Li3Os3PdO8 in R-3m by r²SCAN => average volume per atom 10.3 Å^3/atom
alpha-LiAlO2 in R-3m, at 12 GPa by PBE+D3 => average volume per atom 7.5 Å^3/atom [measured: LiAlO2 (P41212) at ambient pressure: volume 10.43 Å³/atom (345 K, diffraction)]